compound, theory, volume [Å³/atom], expt.
diamond (carbon), r2SCAN meta-GGA, 5.6, "volume 5.67 Å³/atom (313 K, diffraction)"